Task: estimate the r2SCAN+rVV10 result for Mg₂CdZn₂Te₅ in I4̄m2, No. 119.
Answer: density 4.91 g/cm^3, energy above the lowest-energy combination of other phases 15 meV atom⁻¹ and energy of cohesion 2.80 eV/atom

Q: What does DFT-HSE06 give for RbScF₄ in Cmcm, No. 63?
A: The calculated lowest direct bandgap is 8.58 eV.

Task: estimate the DFT-r2SCAN result for Lu₂MnS₄ in Fd3̄m, No. 227.
Answer: bulk modulus B 71 GPa

Q: What does DFT-r2SCAN give for the (101̄0) face of CaPd₆Sb₄ in P6̄m2, No. 187?
A: The specific surface energy is 0.79 J/m2.

Q: What does DFT-HSE06 give for wurtzite MgTe (temperature: 300)?
A: The phonon thermal conductivity along c at room temperature from Boltzmann transport calculations with the HSE06 hybrid functional is 17.28 W/m-K.

Q: What does r2SCAN+rVV10 give for the (10-2) surface of Na3AlF6 in P21/c (remark: perhaps lowered by a distortion)?
A: The specific surface energy is 0.65 J/m2.

Task: estimate the DFT-r2SCAN result for NaCl-type YSb.
Answer: formation enthalpy -1.40 eV/atom
Experimentally, it has a formation enthalpy of -53 kcal/mol (NaCl type).

Task: estimate the phonons alone in r2SCAN, at 300 K result for BaPd₅P₃ in Cmcm, No. 63.
Answer: electron mean free path λ at room temperature (r2SCAN) 3.6 nm

Task: estimate the DFT-r2SCAN result for Ti₃VMo in P2₁/m, No. 11.
Answer: net magnetic moment μ 0.00 μB/atom

Q: What does Boltzmann equation in r2SCAN give for dolomite-type MgSn(BO₃)₂?
A: The fraction of the phonon thermal conductivity carried by interband tunneling at room temperature (r2SCAN BTE) is 2.00 %, the max-to-min anisotropy ratio of the phonon thermal conductivity at room temperature from r²SCAN BTE calculations is 1.45, the lattice thermal conductivity along the least conductive direction at room temperature (BTE, r2SCAN) is 12.18 W/m-K, the mean fractional phonon linewidth at room temperature from r²SCAN Boltzmann transport calculations is 0.80 %, the directionally averaged lattice thermal conductivity κL at room temperature from the r2SCAN phonon BTE is 15.85 W/m-K and the isotropically averaged lattice contribution to the thermal conductivity for a crystallite size of 20 nm at room temperature (DFT, r2SCAN) is 5.29 W/m-K.

Task: estimate the DFT-r2SCAN result for VFeAs₂ in Pmc2₁, No. 26.
Answer: bandwidth of hyperbolic dispersion 0.00 eV, CIELAB chroma 5, L* 76, a* -2, b* 4 and lowest plasma energy Ep over electric-field directions 0.58 eV

Task: estimate the DFT-r2SCAN result for Tb₂MgS₄ in Fd3̄m, No. 227.
Answer: e-ph coupling parameter for 0.05 doped holes per atom using the r²SCAN functional 0.184, ω_log (r2SCAN, 0.05 holes/atom) 15.6 meV, Tc (anisotropic, r2SCAN, 0.05 holes/atom) 0.0 K and superconducting Tc at 0.05 holes/atom (r2SCAN) 0.0 K

Q: What does DFT-r2SCAN give for the (100) face of YNi₂Ga₅ in Immm, No. 71 (spin polarization neglected)?
A: The electron work function is 4.45 eV.

Task: estimate the r2SCAN+rVV10 result for TaNi₆In in P4/mmm, No. 123.
Answer: formation enthalpy -0.24 eV/atom

Q: What does DFT-r2SCAN give for W3P in I-42m?
A: The highest Γ-point phonon frequency without LO–TO splitting is 433 cm-1, the lowest optical phonon frequency is 61 cm-1 and the phonon ω_rms is 224.1 cm-1.

Q: What does DFT-PBEsol give for chalcopyrite CuGaTe₂ in I4̄2d, No. 122 (temperature: 300)?
A: The κL along the c axis at room temperature from the phonon BTE with PBEsol is 12.84 W/m-K.
Experimentally, it has a thermal conductivity of 5.5 W/(m K) (polycrystal, 97% dense, 300 K, absolute steady-state method).

Task: estimate the DFT-r2SCAN result for ordered Hg₀.₂₅Zn₀.₇₅Te in I4̄2m, No. 121 (temperature: 300).
Answer: κL along the highest-κ direction at room temperature (r2SCAN, BTE) 2.87 W/m-K, Tr(κL)/3 of the isotopically pure material at room temperature (BTE, r2SCAN functional) 2.83 W/m-K, proportion of heat-carrying phonon scattering due to four-phonon interactions in an r2SCAN BTE calculation at room temperature 22.5 %, Λ50 at room temperature (phonon BTE, r2SCAN) 63.8 nm, lattice thermal conductivity along the a axis at room temperature from the Boltzmann transport equation with r2SCAN 2.87 W/m-K and lattice thermal conductivity along the b axis at room temperature (BTE, r2SCAN) 2.87 W/m-K

Task: estimate the DFT-r2SCAN result for the (111) face of La₅B₂N₆ in C2/m, No. 12.
Answer: specific surface energy 1.04 J/m2

Q: What does DFT-r2SCAN give for the (101) surface of Cu6AgGa6 in Immm?
A: The specific surface energy is 0.92 J/m2.

Q: What does DFT-r2SCAN give for the (011̄8) face of Sc₃Rh₄Hg in R3̄m, No. 166?
A: The specific surface energy is 1.71 J/m2.

Q: What does r2SCAN+rVV10 give for the (131) face of PrGaTe₂ in Cmcm, No. 63?
A: The specific surface energy is 0.66 J/m2.

Task: estimate the DFT-r2SCAN result for Ti₅Si in R32, No. 155.
Answer: elastic shear modulus 53 GPa and Young's modulus 140 GPa

Q: What does full matrix elements in PBEsol, on HSE06's bands give for AgMg₂AlTe₄ in I4̄2m, No. 121?
A: The hole mobility μh (full matrix elements) is 73 cm2/V·s.

Task: estimate the DFT-r2SCAN result for the (101̄) face of KLiZn₃O₄ in Cm, No. 8.
Answer: specific surface energy 0.82 J/m2

Task: estimate the isotropic Eliashberg theory in PBEsol result for In₄SbS₃ in I4/mmm, No. 139.
Answer: superconducting critical temperature Tc from the isotropic Eliashberg equations 7.5 K

Q: What does DFT-r2SCAN give for SrPt₂As₂ in P2₁/c, No. 14?
A: The net magnetic moment μ is 0.00 μB/atom.

Task: estimate the r2SCAN+rVV10 result for AgCuMgSiTe4 in I-4.
Answer: volume per atom 29.0 A^3/atom

Task: estimate the r2SCAN+rVV10 result for CdInSbTe in R3m.
Answer: lattice thermal conductivity along the a axis at room temperature from the Boltzmann transport equation with r2SCAN 5.54 W/m-K, lattice thermal conductivity along the b axis at room temperature (BTE, r2SCAN) 5.54 W/m-K, c-axis phonon thermal conductivity κph at room temperature (Boltzmann transport equation, r²SCAN meta-GGA) 5.23 W/m-K, Λ50 at room temperature (phonon BTE, r2SCAN) 107.5 nm, Tr(κL)/3 of the isotopically pure material at room temperature (BTE, r2SCAN functional) 5.50 W/m-K and proportion of heat-carrying phonon scattering due to four-phonon interactions in an r2SCAN BTE calculation at room temperature 24.8 %

Q: What does r2SCAN+rVV10 give for RbAgHfTe₃ in P2₁/m, No. 11?
A: The lattice thermal conductivity along the a axis at room temperature from the Boltzmann transport equation with r2SCAN is 0.60 W/m-K, the lattice thermal conductivity along the b axis at room temperature (BTE, r2SCAN) is 1.63 W/m-K, the c-axis phonon thermal conductivity κph at room temperature (Boltzmann transport equation, r²SCAN meta-GGA) is 0.75 W/m-K, the Λ50 at room temperature (phonon BTE, r2SCAN) is 23.2 nm, the Tr(κL)/3 of the isotopically pure material at room temperature (BTE, r2SCAN functional) is 1.06 W/m-K and the proportion of heat-carrying phonon scattering due to four-phonon interactions in an r2SCAN BTE calculation at room temperature is 9.5 %.

Q: What does HSE06, with r2SCAN's spin-orbit correction give for SrAu₂GeS₄ in I222, No. 23?
A: The calculated energy gap of the photodiode's absorbing layer is 1.43 eV.

Q: What does DFT-r2SCAN give for the (100) face of defect chalcopyrite ZnIn₂Se₄?
A: The ionization potential is 6.06 eV.

Task: estimate the r2SCAN+rVV10 result for ordered CaSe₀.₇₅S₀.₂₅ in R3m, No. 160.
Answer: volume per atom 33.8 A^3/atom